When Ga4AlP4Sb in Imm2, no. 44 ((001) plane strained biaxially by -3%) is calculated with MACE-MPA-0 (machine-learned potential) (remark: without LO-TO splitting), the ω_max(Γ) is 435 cm⁻¹.
When Li2PbGeS4 in I-42m, no. 121 is calculated with PBEsol (remark: without LO-TO splitting), the ω_max(Γ) is 391 cm⁻¹.
We ran PBEsol on CaPdF6 in Fm-3m, no. 225 (at the lattice parameters of SrPdF6) (remark: without LO-TO splitting) and found that its ω_max(Γ) is 554 cm⁻¹.
We ran HSE06 on BaAuGa3 in I4mm (remark: without LO-TO splitting) and found that its ω_max(Γ) is 172 cm⁻¹.
When La4Au2Zn3Ag3 in Fmm2, no. 42 is calculated with r²SCAN (remark: without LO-TO splitting), the ω_max(Γ) is 173 cm⁻¹.
When BaAu2Ga2 in I4/mmm (+0.75% uniaxial strain along [001]) is calculated with HSE12 (remark: without LO-TO splitting), the ω_max(Γ) is 162 cm⁻¹.
We ran LDA on TiRuRhSn in F-43m, no. 216 (remark: without LO-TO splitting) and found that its ω_max(Γ) is 209 cm⁻¹.
When Ba2FeO3 in Immm, no. 71 is calculated with HSE06 (remark: doubtful; without LO-TO splitting), the ω_max(Γ) is 443 cm⁻¹.
When Al6AsSb5 in Pmm2 is calculated with PBEsol (remark: without LO-TO splitting), the ω_max(Γ) is 344 cm⁻¹.
When Nb2Mo4IrGa in Pm, no. 6 is calculated with PET-OMAD-S (machine-learned potential) (remark: without LO-TO splitting), the ω_max(Γ) is 279 cm⁻¹.
When alpha-quartz GeO2 in P3121 (+3% biaxial strain in the (0001) plane) is calculated with LDA (remark: without LO-TO splitting), the ω_max(Γ) is 927 cm⁻¹. As measured, unstrained GeO2 (P3121) has a highest zone-centre phonon of 960 cm⁻¹ (Raman).
When FrCsAgAlCl6 in F-43m is calculated with r²SCAN (remark: without LO-TO splitting), the ω_max(Γ) is 303 cm⁻¹.
We ran MACE-MPA-0 (machine-learned potential) on FePt2Ni in P4/mmm, no. 123 (remark: without LO-TO splitting) and found that its ω_max(Γ) is 207 cm⁻¹.
When Sn3Ge8Si in P3m1 is calculated with GFN1-xTB (tight binding) (remark: without LO-TO splitting), the ω_max(Γ) is 320 cm⁻¹.
We ran PET-OMat-S (machine-learned potential) on SnSi6C in P3m1, no. 156 (remark: without LO-TO splitting) and found that its ω_max(Γ) is 568 cm⁻¹.
We ran PBEsol on Ba2Au3 in R-3m, no. 166 (remark: without LO-TO splitting) and found that its ω_max(Γ) is 119 cm⁻¹.
When Sr4Ga6O12Te in I-43m, no. 217 is calculated with r²SCAN (remark: without LO-TO splitting), the ω_max(Γ) is 823 cm⁻¹.
When MoNi3 in P63/mmc, no. 194 is calculated with EAM (force field) (remark: without LO-TO splitting), the ω_max(Γ) is 288 cm⁻¹.
When Cd5SnS4Se2 in P-3m1, no. 164 (at the lattice parameters of Pb5SnS4Se2) is calculated with PET-OMAD-S (machine-learned potential) (remark: without LO-TO splitting), the ω_max(Γ) is 172 cm⁻¹.
We ran HSE12s on ZrIr2Ni in P4/mmm (remark: without LO-TO splitting) and found that its ω_max(Γ) is 234 cm⁻¹.
We ran r²SCAN on Heusler TiCo2Al ((001) plane strained biaxially by +1.2%) (remark: without LO-TO splitting) and found that its ω_max(Γ) is 355 cm⁻¹.
When CsMg4P3 in P4/mmm, no. 123 (at the lattice parameters of CsMg4As3) is calculated with PBEsol (remark: without LO-TO splitting), the ω_max(Γ) is 338 cm⁻¹.
We ran r²SCAN on Cu3S2 in R32, no. 155 (at the lattice parameters of Pd3S2) (remark: without LO-TO splitting) and found that its ω_max(Γ) is 245 cm⁻¹.
When LaCu2Sn3 in P6/mmm is calculated with MACE-MPA-0 (machine-learned potential) (remark: without LO-TO splitting), the ω_max(Γ) is 176 cm⁻¹.
We ran r²SCAN on KIn2F7 in Cmmm, no. 65 (remark: without LO-TO splitting) and found that its ω_max(Γ) is 546 cm⁻¹.
When Hf2TaIrO8 in Cmm2, no. 35 is calculated with r²SCAN (remark: without LO-TO splitting), the ω_max(Γ) is 820 cm⁻¹.
When NS2O in P-1 is calculated with rVV10 (remark: without LO-TO splitting), the ω_max(Γ) is 1103 cm⁻¹.
We ran r²SCAN on MgLaPt2P2 in P-3m1 (on the lattice of MgLaNi2P2) (remark: without LO-TO splitting) and found that its ω_max(Γ) is 385 cm⁻¹.
We ran PET-OMAD-S+D3(BJ) (machine-learned potential) on Ag2HgGeSe3Te in Cm, no. 8 (under an applied pressure of 1 GPa) (remark: without LO-TO splitting) and found that its ω_max(Γ) is 289 cm⁻¹.
We ran PET-MAD-S 1.6 (machine-learned potential) on BaSrIn2 in P4/mmm (remark: without LO-TO splitting) and found that its ω_max(Γ) is 118 cm⁻¹.
When BSi2As in I-42d, no. 122 ((001) plane strained biaxially by +1.5%) is calculated with optB86b-vdW (remark: without LO-TO splitting), the ω_max(Γ) is 711 cm⁻¹.
We ran PET-MAD-S 1.6 (machine-learned potential) on LiZn2GaAl in I-4m2, no. 119 (remark: without LO-TO splitting) and found that its ω_max(Γ) is 277 cm⁻¹.